## A-type Y2O3 (space group P-3m1)
LDA+U results
volume per atom: 12.9 Å3/atom
observed: Y2O3 (Ia-3): volume 14.91 Å³/atom (diffraction)

## YAl2GaN4 (space group Cmmm)
revTPSS results
volume per atom: 10.4 Å3/atom